## Ti1 W3 (space group C2/m)
PET-OMAD-S (machine-learned potential) results
E_form: -0.07 eV per atom

## Ga2 S2 Te1 (space group P1)
DFT-PBE results
E_form: -0.53 eV per atom

## C4 Hf1 Mo1 Zr2 (space group Cm)
PET-OMAD-S (machine-learned potential) results
E_form: -0.74 eV per atom

## PaPt3 (space group P63/mmc)
r²SCAN+SOC results
remark: doubtful: it includes the strain energy of another functional's geometry
E_form: -1.08 eV per atom

## C5 Hf2 Nb1 Ti2 (space group Imm2)
SevenNet-0 (machine-learned potential) results
E_form: -0.86 eV per atom

## K1 Li1 S2 Zn1 (space group I-4m2)
PBEsol+D3(BJ) results
remark: doubtful: it includes the strain energy of another functional's geometry
E_form: -1.25 eV per atom

## ordered Al0.75Ga0.25As (space group Cm)
optB88-vdW results
remark: doubtful: it includes the strain energy of another functional's geometry
E_form: -0.49 eV per atom

## Al3Ga5Te4Se2S2, sheet
DFT-PBEsol results
E_form: -0.46 eV per atom

## ordered Hf0.5Ti0.5Si (space group Pmc2_1)
RPBE results
remark: doubtful: it includes the strain energy of another functional's geometry
E_form: -0.75 eV per atom

## ordered In0.4Ga0.6As0.2Sb0.8 (space group Cm)
DFT-PBEsol results
E_form: -0.12 eV per atom

## N5 Nb1 Ti2 Zr2 (space group Immm)
DFT-PBE results
remark: doubtful: it includes the strain energy of another functional's geometry
E_form: -1.56 eV per atom

## Pb2Si4C5Ge (space group Cm)
PET-OMAD-S (machine-learned potential) results
remark: doubtful: the cells may differ in a second way, such as a distortion that only some of them made, so their differences needn't come from the stated change
E_form: 0.53 eV per atom

## Al1 Mg6 Sn1 (space group P-6m2)
PET-MAD-S 1.6 (machine-learned potential) results
E_form: -0.06 eV per atom

## Hf1 S1 Se5 Sn2 (space group Cm)
PET-OMat-S+D3(BJ) (machine-learned potential) results
E_form: -0.69 eV per atom

## beta-NaFeO2-type LiGaS2
PET-OMat-S (machine-learned potential) results
E_form: -1.04 eV per atom

## Cs2 O1 (space group R-3m)
DFT-PBE results
E_form: -1.00 eV per atom
measured: formation enthalpy = -345.9 kJ/mol (298 K, thermochemical tables)

## Al8 Co3 Cu3 Ni1 Pt1 (space group Pmm2)
MACE-MPA-0 (machine-learned potential) results
E_form: -0.51 eV per atom

## ordered Cs0.75Rb0.25O (space group C2)
revPBE results
remark: doubtful: it includes the strain energy of another functional's geometry
E_form: -0.84 eV per atom

## Sn5S2Se3 (space group R-3m)
PW91 results
remark: doubtful: it includes the strain energy of another functional's geometry
E_form: -0.44 eV per atom

## Al2 Ga4 N3 Sb3 (space group Pm)
PET-MAD-S 1.6 (machine-learned potential) results
E_form: -0.32 eV per atom

## ordered Hf0.5Ti0.5TaSi4 (space group Cm)
DFT-r2SCAN results
E_form: -0.39 eV per atom

## Zn6P3BrCl2 (space group P31m)
PET-OMat-S+D3(BJ) (machine-learned potential) results
E_form: -0.46 eV per atom

## β-MgCl2, two-dimensional (2D) nanosheet, thickness 1 layer
rev-vdW-DF2 results
E_form: -2.02 eV per atom

## TaNb2C3 (space group Immm)
DFT-PBE results
E_form: -0.65 eV per atom

## Ge1 Si1 W1 (space group Cmcm)
DFT-r2SCAN results
remark: doubtful: it includes the strain energy of another functional's geometry
E_form: -0.06 eV per atom

## Ge3 Si1 Sn2 (space group Cm)
PBE+D3(BJ) results
E_form: 0.08 eV per atom

## CsAgF3 (space group I4/mcm)
DFT-r2SCAN results
E_form: -2.10 eV per atom

## Ge1 Sb2 Se2 Te2 (space group R3m)
MACE-MPA-0 (machine-learned potential) results
remark: doubtful: it includes the strain energy of another functional's geometry
E_form: -0.16 eV per atom

## Ag3 Sb1 Se3 (space group R3c)
PW91 results
remark: doubtful: it includes the strain energy of another functional's geometry
E_form: -0.14 eV per atom

## Cd2Zn3S3Se2 (space group R3m)
PET-OMat-S (machine-learned potential) results
E_form: -0.68 eV per atom

## ordered Cs1.5K0.5Se3 (space group Cm)
DFT (LDA) results
E_form: -0.84 eV per atom

## C1 Si2 (space group Fd-3m)
DFT-PBE results
remark: doubtful: it includes the strain energy of another functional's geometry
E_form: 0.70 eV per atom